{"formula": "InGaS3", "sg": "#8", "case": "Ti at the Ga position, with 25% titanium", "xc": "DFT-PBE", "lattice parameter along the a axis [Å]": 13.07, "lattice parameter b [Å]": 3.893, "lattice parameter c [Å]": 5.612, "average distance from the dopant site to its 4 nearest neighbors [Å]": 2.345, "lattice volume change on a per-atom basis [%]": 1.905}
{"formula": "hexagonal CuS", "case": "Ag at the Cu position (3-fold site), with 16.7% silver", "xc": "DFT-PBEsol", "lattice parameter along the a axis [Å]": 3.848, "lattice parameter c [Å]": 16.09, "average distance from the dopant site to its 3 nearest neighbors [Å]": 2.222, "lattice volume change on a per-atom basis [%]": 5.067}
{"formula": "ramsdellite MnO2", "sg": "Pnma", "xc": "DFT-PBEsol", "remark": "not the ground state", "lattice parameter along the a axis [Å]": 8.954, "lattice parameter b [Å]": 2.840, "lattice parameter c [Å]": 4.643, "crystallographic density Dx [g/cm3]": 4.890, "⟨dNN⟩ [Å]": 1.881, "shortest nearest-neighbor distance [Å]": 1.876, "experiment": "a = 9.323, b = 2.848, c = 4.453 Å (diffraction, on the paper's own axes), density = 4.84 g/cm³ (ramsdellite, calculated from X-ray cell)"}
{"formula": "Ga2Al2PAs3", "sg": "#38", "xc": "DFT-PBEsol", "lattice parameter along the a axis [Å]": 3.973, "lattice parameter b [Å]": 7.949, "lattice parameter c [Å]": 11.22, "crystallographic density Dx [g/cm3]": 4.209, "⟨dNN⟩ [Å]": 2.412, "average distance from Ga to its 4 nearest neighbors [Å]": 2.433}
{"formula": "InSb-I", "xc": "DFT-PBEsol", "lattice parameter along the a axis [Å]": 6.522, "experiment": "a = 6.47 Å (zincblende)"}
{"formula": "Ca3BN3", "sg": "#123", "xc": "DFT-PBE", "lattice parameter along the a axis [Å]": 3.567, "lattice parameter c [Å]": 8.159, "crystallographic density Dx [g/cm3]": 2.768, "⟨dNN⟩ [Å]": 1.908, "shortest nearest-neighbor distance [Å]": 1.354, "experiment": "a = 3.549, c = 8.214 Å (diffraction)"}
{"formula": "ScGaAl2O6", "sg": "#146", "xc": "DFT (LDA)", "lattice parameter along the a axis [Å]": 4.907, "lattice parameter c [Å]": 13.36, "crystallographic density Dx [g/cm3]": 4.732, "⟨dNN⟩ [Å]": 1.882, "average distance from Al to its 6 nearest neighbors [Å]": 1.906}
{"formula": "TaNbGa6", "sg": "Cmme", "xc": "DFT-PBE", "lattice parameter along the a axis [Å]": 5.420, "lattice parameter b [Å]": 8.781, "lattice parameter c [Å]": 10.84, "crystallographic density Dx [g/cm3]": 8.913, "⟨dNN⟩ [Å]": 2.706, "shortest nearest-neighbor distance [Å]": 2.698}
{"formula": "ZrMoN2", "sg": "#156", "case": "Pb at the Zr position, substitution level 1/9", "xc": "DFT-PBEsol", "lattice parameter along the a axis [Å]": 2.967, "lattice parameter c [Å]": 5.725, "average distance from the dopant site to its 6 nearest neighbors [Å]": 2.497, "lattice volume change on a per-atom basis [%]": 1.868}
{"formula": "TaWS2Se2", "sg": "#187", "case": "P at the Se position, substitution level 1/8", "xc": "r2SCAN+D3(BJ)", "lattice parameter along the a axis [Å]": 3.316, "lattice parameter c [Å]": 12.50, "average distance from the dopant site to its 3 nearest neighbors [Å]": 2.388, "lattice volume change on a per-atom basis [%]": -0.468}
{"formula": "L10 NiCu", "sg": "P4/mmm", "xc": "DFT-PBEsol", "lattice parameter along the a axis [Å]": 2.465, "lattice parameter c [Å]": 3.545}
{"formula": "InVC2", "sg": "#156", "xc": "DFT-PBE", "lattice parameter along the a axis [Å]": 3.510, "lattice parameter c [Å]": 10.53}
{"formula": "GeSi3O8", "sg": "Cmmm", "xc": "DFT-PBEsol", "lattice parameter along the a axis [Å]": 6.010, "lattice parameter b [Å]": 6.051, "lattice parameter c [Å]": 5.493}
{"formula": "Hf2Zr3N5", "sg": "R-3m", "xc": "DFT-PBEsol", "lattice parameter along the a axis [Å]": 3.202, "lattice parameter c [Å]": 39.30}
{"formula": "RuNi2Si6", "sg": "#164", "case": "Fe at the Ni position, with 12.5% iron", "xc": "DFT-PBEsol", "lattice parameter along the a axis [Å]": 3.816, "lattice parameter c [Å]": 9.642, "average distance from the dopant site to its 8 nearest neighbors [Å]": 2.293, "lattice volume change on a per-atom basis [%]": -0.625}
{"formula": "WSTe", "sg": "P-3m1", "case": "As substituting for Te, under -2.25% of biaxial strain in the (0001) plane (on the ordered crystal's own axes), 1 in 8", "xc": "PBE+D3(BJ)", "lattice parameter along the a axis [Å]": 3.246, "lattice parameter c [Å]": 12.87, "average distance from the dopant site to its 3 nearest neighbors [Å]": 2.569, "lattice volume change on a per-atom basis [%]": -1.506}
{"formula": "Ba2PtAuAs2", "sg": "#187", "xc": "DFT-PBEsol", "lattice parameter along the a axis [Å]": 4.399, "lattice parameter c [Å]": 9.372}
{"formula": "WMo2C3", "sg": "#187", "xc": "DFT-r2SCAN", "lattice parameter along the a axis [Å]": 2.915, "lattice parameter c [Å]": 8.484}
{"formula": "HfZr2TiO8", "sg": "#65", "case": "P at the O position (next to 1 Hf and 2 Zr), substitution level 1/16", "xc": "DFT-r2SCAN", "lattice parameter along the a axis [Å]": 7.139, "lattice parameter b [Å]": 6.738, "lattice parameter c [Å]": 6.413, "average distance from the dopant site to its 3 nearest neighbors [Å]": 2.470, "lattice volume change on a per-atom basis [%]": 5.866}
{"formula": "marcasite-type CrSb2", "xc": "DFT-PBE", "remark": "not the ground state", "lattice parameter along the a axis [Å]": 5.966, "lattice parameter b [Å]": 6.895, "lattice parameter c [Å]": 3.458, "crystallographic density Dx [g/cm3]": 6.900, "⟨dNN⟩ [Å]": 2.725, "shortest nearest-neighbor distance [Å]": 2.725, "experiment": "a = 6.025, b = 6.871, c = 3.271 Å (powder, X-ray diffraction, on the paper's own axes), density = 7.24 g/cm³ (loellingite)"}
{"formula": "Co3ZnF8", "sg": "P2/m", "xc": "DFT-PBE", "lattice parameter along the a axis [Å]": 4.742, "lattice parameter b [Å]": 3.223, "lattice parameter c [Å]": 9.482, "crystallographic density Dx [g/cm3]": 4.516, "⟨dNN⟩ [Å]": 2.036, "β angle of the conventional unit cell [degrees]": 90.06}
{"formula": "NaLiGaH2", "sg": "I4mm", "case": "Si substituting for Ga, 1 in 5", "xc": "DFT-PBE", "lattice parameter along the a axis [Å]": 3.015, "lattice parameter c [Å]": 14.15, "mean separation between the doped site and its nearest neighbour (NN) [Å]": 1.602, "lattice volume change on a per-atom basis [%]": -1.469}
{"formula": "Ag2GaAlSe4", "sg": "#82", "xc": "DFT-PBEsol", "lattice parameter along the a axis [Å]": 5.923, "lattice parameter c [Å]": 11.08}
{"formula": "TiSiC2", "sg": "P3m1", "xc": "DFT-PBE", "lattice parameter along the a axis [Å]": 3.249, "lattice parameter c [Å]": 5.158, "crystallographic density Dx [g/cm3]": 3.521, "⟨dNN⟩ [Å]": 1.926, "average distance from Ti to its 4 nearest neighbors [Å]": 2.016}
{"formula": "full-Heusler TiAlRu2", "case": "Mn at the Ru position, substitution level 1/16", "xc": "DFT-PBEsol", "lattice parameter along the a axis [Å]": 6.024, "average distance from the dopant site to its 8 nearest neighbors [Å]": 2.641, "lattice volume change on a per-atom basis [%]": -0.042}
{"formula": "Fe2CoNi", "sg": "Pmmm", "case": "Pt substituting for Co, 25% Pt", "xc": "DFT-PBE", "lattice parameter along the a axis [Å]": 2.553, "lattice parameter b [Å]": 3.573, "lattice parameter c [Å]": 5.125, "average distance from the dopant site to its 12 nearest neighbors [Å]": 2.586, "lattice volume change on a per-atom basis [%]": 3.207}
{"formula": "Fe2Co3Ni3", "sg": "Pmmm", "case": "Pt substituting for Co (next to 2 Co, 4 Fe and 6 Ni), 8.33% Pt", "xc": "DFT-PBEsol", "lattice parameter along the a axis [Å]": 3.505, "lattice parameter b [Å]": 3.519, "lattice parameter c [Å]": 6.982, "average distance from the dopant site to its 12 nearest neighbors [Å]": 2.531, "lattice volume change on a per-atom basis [%]": 1.599}
{"formula": "InAl3Ga2N6", "sg": "#8", "case": "Pb at the In position, substitution level 1/4", "xc": "DFT-PBEsol", "lattice parameter along the a axis [Å]": 16.75, "lattice parameter b [Å]": 3.196, "lattice parameter c [Å]": 5.220, "average distance from the dopant site to its 4 nearest neighbors [Å]": 2.248, "lattice volume change on a per-atom basis [%]": 1.022}
{"formula": "In2Ga3AsN4", "sg": "#1", "xc": "DFT-PBEsol", "lattice parameter along the a axis [Å]": 4.966, "lattice parameter b [Å]": 5.933, "lattice parameter c [Å]": 5.981}
{"formula": "BiSbSeTe2", "sg": "#1", "case": "Pb at the Bi position (next to 4 Se and 2 Te), substitution level 1/6", "xc": "PBE+D3(BJ)", "lattice parameter along the a axis [Å]": 4.225, "lattice parameter b [Å]": 7.338, "lattice parameter c [Å]": 10.23, "average distance from the dopant site to its 6 nearest neighbors [Å]": 3.085, "lattice volume change on a per-atom basis [%]": -0.483}
{"formula": "CrOCl", "sg": "#59", "xc": "r2SCAN+rVV10", "lattice parameter along the a axis [Å]": 3.183, "lattice parameter b [Å]": 3.850, "lattice parameter c [Å]": 7.702, "crystallographic density Dx [g/cm3]": 3.641, "⟨dNN⟩ [Å]": 2.088, "average layer-to-layer distance [Å]": 7.702, "experiment": "a = 3.179 Å (on the paper's own axes), density = 3.5 g/cm³"}
{"formula": "Ga5Al2As7", "sg": "#8", "case": "Ge at the Ga position (site 2 of 5), substitution level 1/15", "xc": "DFT-PBEsol", "lattice parameter along the a axis [Å]": 6.999, "lattice parameter b [Å]": 4.044, "lattice parameter c [Å]": 23.06, "average distance from the dopant site to its 4 nearest neighbors [Å]": 2.498, "lattice volume change on a per-atom basis [%]": 0.851}